First-principles data

formula & theory & calculated minimum vertical band gap [eV] & experiment \\
\hline
trigonal LiNbO3 & HSE06@PBE & 5.499 & smallest direct gap = 4.12 eV (optical absorption) \\